DFT results

At the r2SCAN level, Tb(HCO₂)₃ (space group R3m, No. 160) shows an energy separation ΔE to the next valence band of 0.00 eV.
At the GW (G0W0 from r2SCAN) level, pyrargyrite (Ag3SbS3) (space group R3c) shows a calculated smallest valence-to-conduction band separation at the same k-point of 2.40 eV, a quasiparticle renormalization factor Z at the VBM of 0.76, a Z factor at the conduction band edge of 0.79, a calculated electronic band gap Eg with SOC included of 1.72 eV and a calculated smallest direct gap including spin–orbit coupling (SOC) of 2.25 eV. In experiments on it, the band gap is 1.91 eV (single crystal, 300 K, optical absorption edge).
At the r2SCAN+rVV10 level, Ag1 Li1 S4 Tl2 (space group I4̄, No. 82) shows a nearest-neighbour bond length d(Li–S) of 2.42 Å, a nearest-neighbour bond length d(Ag–S) of 2.53 Å and a nearest-neighbour bond length d(Tl–S) of 2.54 Å.
At the r2SCAN shifted to the HSE06 gap level, Ba1 Mn1 O2 Se1 (space group Cmcm, No. 63) shows a RI at 589 nm (along a) of 2.38, a refractive index along the b axis at 589 nm of 2.65 and a real part of the refractive index for E ∥ c at 589 nm of 2.61.
According to r2SCAN shifted to the HSE06 gap, Bi2 O5 Rb2 (space group P1, No. 1) has a direct absorption edge (α = 1 μm⁻¹) of 3.54 eV, a calculated excess of the optical onset over the energy gap of 0.31 eV, a direct absorption edge (α = 10 μm⁻¹) of 3.55 eV, an α_dir(589 nm) of 0.00 per μm and an ideal solar conversion efficiency of a 0.5 micron thick PV cell without phonon-assisted absorption of 1.0 %.
At the r2SCAN+rVV10 level, Br6 Np1 Rb1 (space group C2/m, No. 12) shows an electron effective mass along an axis tilted 10 degrees from [101̄] of 1.9 mₑ and an electron effective mass at 22° from the normal to the ab plane of 3.2 mₑ.
At the r2SCAN level, Ni5 Sn4 Sr2 (space group C2/m, No. 12) shows an electric field gradient (EFG) Vzz at strontium nuclei of 2.08 ×10²¹ V/m², an asymmetry parameter of the electric field gradient at Sr of 0.17, a modulus of the strontium nuclear quadrupole coupling e²Qq/h of 15.3 MHz and a Sr NQR frequency ν_NQR (highest line) of 2.55 MHz.
At the r2SCAN level, Ga5 Pt1 Y3 (space group P6̄2m, No. 189) shows an Y 4d orbital occupancy per atom of 2.1, an occupied Y 4d band center relative to the Fermi level of -2.52 eV, a Pt 5d orbital occupancy per atom of 8.9, an occupied Pt 5d band center relative to the Fermi level of -3.95 eV, a Ga 4s orbital occupancy per atom of 1.0 and an occupied Ga 4s band center relative to the Fermi level of -6.91 eV.
At the r2SCAN+rVV10 level, C₁₄H₁₀N₄O₆ (space group P2₁/c, No. 14) shows a N 2p orbital occupancy per atom of 2.7 and a mean energy of the filled nitrogen 2p states measured from the valence band edge of -7.10 eV.
At the r2SCAN + SOC level, K2 O3 Pb1 (space group Cmc2₁, No. 36) shows a hole-band spin splitting of 6 meV and a conduction band spin-splitting energy of 0.00 meV.
At the r2SCAN+U level, Bi1 Mn1 O4 (space group I4₁md, No. 109) shows a saturation magnetisation μ_0M_s of 0.62 T and a degree of spin polarisation at the Fermi energy of 67 %.
According to r2SCAN+rVV10, C₁₄H₅AsO₅S₂W (space group P1̄, No. 2) has an As 4s orbital occupancy per atom of 1.4, a mean energy of the filled arsenic 4s states measured from the valence band edge of -11.28 eV, an As 4p orbital occupancy per atom of 2.9, a mean energy of the filled arsenic 4p states measured from the valence band edge of -3.83 eV, an O 2p orbital occupancy per atom of 4.4 and a mean energy of the filled oxygen 2p states measured from the valence band edge of -7.10 eV.
At the r2SCAN+rVV10 shifted to the HSE06 gap level, C₁₃H₁₅ClMoO₃ (space group P1̄, No. 2) shows a refractive index at 589 nm in a direction 31° from the a axis of 1.85, a refractive index at 589 nm at 29° to the c axis of 1.91 and a principal refractive index at 589 nm (54° from b) of 1.98.
At the r2SCAN+rVV10 level, Au1 F6 H1 (space group C2, No. 5) shows a density of states effective mass for electrons of 7.5 mₑ, a Nc at 300 K of 5.2e+20 per cm³, a splitting between the lowest and second-lowest conduction bands of 0.57 eV, a hole effective mass mp* of 8.0 mₑ, a mdh* of 18 mₑ and an effective DOS Nv (T = 300 K) of 1.9e+21 per cm³.
At the r2SCAN level, In1 Mg3 Pt2 (space group Cmmm, No. 65) shows a R(450 nm) of 58 %, a R(550 nm) of 60 %, a R(633 nm) of 65 % and a R(650 nm) of 68 %.
According to r2SCAN, La4 Ni1 Pt2 (space group C2/m, No. 12) has a formation energy from the elements of -0.78 eV per atom.
At the r2SCAN level, H6 Ir1 Li1 Mg1 (space group P4̄3m, No. 215) shows a mean Bader atomic volume of lithium of 3.7 Å³, a mean Bader atomic volume of magnesium of 5.6 Å³, a mean Bader atomic volume of iridium of 20.8 Å³ and a mean Bader atomic volume of hydrogen of 7.2 Å³.
At the r2SCAN level, Ba2 Mg1 O6 Sb1 (space group Fm3̄m, No. 225) shows a net magnetization of 0.10 μB/atom.
According to r2SCAN, Cu2 Fe2 La3 Si4 (space group Immm, No. 71) has a net magnetization of 0.00 μB/atom.
According to r2SCAN shifted to the HSE06 gap, N2 O12 Ra3 Si6 (space group P3̄, No. 147) has a direct absorption edge (α = 1 μm⁻¹) of 6.87 eV, a calculated excess of the optical onset over the energy gap of 0.85 eV, a direct absorption edge (α = 10 μm⁻¹) of 8.11 eV, an α_dir(589 nm) of 0.00 per μm and an ideal solar conversion efficiency of a 0.5 micron thick PV cell without phonon-assisted absorption of 0.0 %.
At the r2SCAN level, Mg2TaPd9 (space group P4/mmm) shows a cell volume per atom of 15.2 Å^3/atom.
At the r2SCAN+rVV10 level, Al2 La6 Se14 Si1 (space group P3, No. 143) shows an electric field gradient (EFG) Vzz at silicon nuclei of -0.41 ×10²¹ V/m² and an asymmetry parameter of the electric field gradient at Si of 0.00.
According to r2SCAN+U, Ca1 O5 V3 (space group P2₁/m, No. 11) has a V 3d orbital occupancy per atom of 3.3, a mean energy of the filled vanadium 3d states measured from the valence band edge of -2.54 eV, an O 2p orbital occupancy per atom of 5.1 and a mean energy of the filled oxygen 2p states measured from the valence band edge of -5.04 eV.
At the r2SCAN level, Al1 Y1 Zn1 (space group Pnma, No. 62) shows an electronic density of states at the Fermi level N(EF) of 0.44 per eV per atom.